Computed values

Q: What does DFT (PBEsol) give for Fe$_3$MnSi$_4$ (iron manganese silicide) (R3)?
A: The magnetization M is 0.11 μB per atom.

Q: What does r²SCAN+SOC give for CePt$_2$Al$_2$ intermetallic (P4/nmm)?
A: The magnetization M is 0.19 μB per atom.

Q: What does DFT (PBEsol) give for Ti$_2$Co$_3$Ni$_2$Al$_3$ intermetallic (P4mm) (at a pressure of 4 GPa) (remark: doubtful: the run may have ended in a false, metastable or unconverged electronic or spin state)?
A: The magnetization M is 0.00 μB per atom.

Q: What does DFT-LDA give for FeCo2Ga (Fm-3m)?
A: The magnetization M is 1.23 μB per atom.
As measured, it has a saturation moment per atom of 1.26 μB.

Task: estimate the DFT (PBEsol) result for Co3Cu5 (P4/mmm).
Answer: magnetization M 0.60 μB per atom

Task: estimate the DFT (PBEsol) result for YCr$_2$AlO$_6$ (yttrium chromium aluminum oxide) (R3) (R3 atomic arrangement with 100% mixed pairs).
Answer: magnetization M 0.60 μB per atom

Task: estimate the DFT-LDA result for Co$_7$Sn intermetallic (Fm-3m).
Answer: magnetization M 1.10 μB per atom

Q: What does DFT (PBEsol) give for Mg$_2$RuFeO$_6$ (magnesium ruthenium iron oxide) (R3) (R3 atomic arrangement with 100% mixed pairs) (remark: doubtful)?
A: The magnetization M is 0.20 μB per atom.